Task: estimate the PBE+D3(BJ) result for alpha-HgI2 [P42/nmc].
Answer: calculated direct gap Eg,dir 1.125 eV
As measured, it has a band gap of 2.13 eV (300 K).

Task: estimate the HSE06@PBE result for an atomically thin sheet of monoclinic PTeAsSe2 [Cm] (thickness of 2 layers).
Answer: calculated direct gap Eg,dir 0.652 eV

Q: What does HSE06@PBE give for monoclinic BaNCSCl(010) surface [P21/m] (4.6 Å slab)?
A: The calculated direct gap Eg,dir is 5.368 eV.

Task: estimate the DFT-HSE06 result for rhombohedral SrLi4CTe(11-20) surface [R3m] (6.4 Å slab) (remark: doubtful: the cells may differ in a second way, such as a distortion that only some of them made, so their differences needn't come from the stated change).
Answer: calculated direct gap Eg,dir 0.533 eV

Q: What does DFT (LDA) give for 4H-gallium monoselenide?
A: The calculated direct gap Eg,dir is 0.732 eV.
Experiment gives GaSe (P63mc) a band gap of 2.3 eV (film, 3 layers, 77 K, scanning tunnelling spectroscopy).

Task: estimate the DFT-HSE06 result for titanium(IV) oxide-II(001) surface [Pbcn] (7.3 Å slab).
Answer: calculated direct gap Eg,dir 3.625 eV
In experiments on bulk TiO2 (anatase, I41/amd), the smallest direct gap is 3.5 eV.

Task: estimate the DFT-PBE result for the (100) surface of Rb2CdCl4 [I4/mmm] (7.8 Å film).
Answer: calculated direct gap Eg,dir 3.558 eV

Q: What does DFT-HSE06 give for a sheet of HfPtS4 [P2/m] (3 layers) (remark: doubtful: the cells may differ in a second way, such as a distortion that only some of them made, so their differences needn't come from the stated change)?
A: The calculated direct gap Eg,dir is 1.968 eV.

Task: estimate the DFT-HSE06 result for an atomically thin sheet of monoclinic BiSbS3 [Cm] (1L).
Answer: calculated direct gap Eg,dir 2.167 eV

Q: What does r2SCAN+D3(BJ) give for rhombohedral potassium yttrium sulfide KYS2(11-20) surface [R-3m] (10.1 Å slab)?
A: The calculated direct gap Eg,dir is 2.388 eV.

Task: estimate the DFT-r2SCAN result for monoclinic elemental silicon (Si) [C2/m].
Answer: calculated direct gap Eg,dir 0.716 eV
Experiment gives Si (diamond, Fd-3m) a smallest direct gap of 3.35 eV (0 K, at zone centre).

Task: estimate the PBE0@PBE result for an atomically thin sheet of monoclinic HPbOCl [C2/m] (1L).
Answer: calculated direct gap Eg,dir 5.110 eV

Task: estimate the DFT-HSE06 result for delafossite LaCuO2 [R-3m].
Answer: calculated direct gap Eg,dir 4.194 eV

Q: What does DFT-HSE06 give for zinc-blende SiGe(110) surface (H-passivated thin film, t = 15.8 Å)?
A: The calculated direct gap Eg,dir is 1.534 eV.

Q: What does HSE06@PBE give for trigonal indium gallium phosphide InGaP2(11-20) surface [P3m1] (10.0 Å slab)?
A: The calculated direct gap Eg,dir is 2.186 eV.
When bulk Ga0.5In0.5P (alloy, F-43m) is measured, the band gap is 1.85 eV (direct).

Q: What does DFT-PBEsol give for orthorhombic zirconium tin sulfide ZrSnS4(110) surface [Imma] (10.2 Å slab)?
A: The calculated direct gap Eg,dir is 1.156 eV.

Task: estimate the DFT-r2SCAN result for rhombohedral WSSe [R3m].
Answer: calculated direct gap Eg,dir 1.919 eV
In experiments on WSSe (alloy, P63/mmc), the optical gap is 1.77 eV (1 layer, micro-photoluminescence peak).

Q: What does DFT-r2SCAN give for monoclinic lanthanum orthotantalate (LaTaO4) [C2/c]?
A: The calculated direct gap Eg,dir is 4.802 eV.

Task: estimate the optB88-vdW result for an atomically thin sheet of rhombohedral In2SeS [R3m] (thickness of 4 layers).
Answer: calculated direct gap Eg,dir 0.650 eV

Q: What does DFT-PBE give for the (11-20) surface of hexagonal La2O3 [P-3m1] (7.8 Å film)?
A: The calculated direct gap Eg,dir is 2.788 eV.
In the lab, La2O3 (C-form, Ia-3) shows an optical gap of 5.6 eV (film, onset of strong absorption, UV absorption edge).

Q: What does HSE06@PBE give for rhombohedral Pb2TeS(11-20) surface [R-3m] (8.9 Å slab)?
A: The calculated direct gap Eg,dir is 1.787 eV.

Task: estimate the HSE06@PBE result for 2H-aluminum monophosphide(11-20) surface (9.7 Å slab).
Answer: calculated direct gap Eg,dir 2.674 eV
Experimentally, bulk AlP (F-43m) has a smallest direct gap of 3.55 eV (300 K).

Task: estimate the HSE06+D3(BJ) result for trigonal indium gallium arsenide InGaAs2(11-20) surface [P3m1] (8.4 Å slab).
Answer: calculated direct gap Eg,dir 1.748 eV
When Ga0.5In0.5As (alloy, F-43m) is measured, the band gap is 0.72 eV (polycrystal, 300 K, direct, n = 5e16 to 2.5e18 cm-3, photoconductivity).

Task: estimate the B3LYP result for tetragonal Cs2TiBrICl4(100) surface [I4mm] (7.4 Å slab).
Answer: calculated direct gap Eg,dir 3.045 eV